DFT-r2SCAN gives RbKS (space group P4_2/mmc, No. 131) a volume per atom of 36.7 Å3/atom. DFT-PBEsol predicts that ordered LiMg0.5Cd0.5As (space group P-4m2, No. 115) has a volume per atom of 19.8 Å3/atom. HISS gives CoGe2 (space group Cmce, No. 64) a volume per atom of 13.6 Å3/atom. DFT-r2SCAN gives Mg3Cu2In (space group P4/mmm, No. 123) (under biaxial strain of +0.75% in the (001) plane) a volume per atom of 17.8 Å3/atom. DFT-PBEsol gives ordered Ba0.5Sr0.5GaAl (space group P4mm, No. 99) a volume per atom of 25.5 Å3/atom. MACE-MPA-0+D3(BJ) (machine-learned potential) predicts that Bi2Se3 (space group R-3c, No. 167) has a volume per atom of 30.6 Å3/atom. Experiment gives Bi2Se3 (R-3m) a volume of 28.38 Å³/atom (diffraction). vdW-DF gives Pb2Cl5F (space group I4mm, No. 107) (remark: doubtful: it relaxed to a cell whose proportions differ from the given one's by over 8%) a volume per atom of 38.1 Å3/atom. DFT-r2SCAN predicts that ordered Sc0.25In0.25Ga0.5N (space group P2/m, No. 10) (uniaxial [001] strain of +3%) has a volume per atom of 10.9 Å3/atom.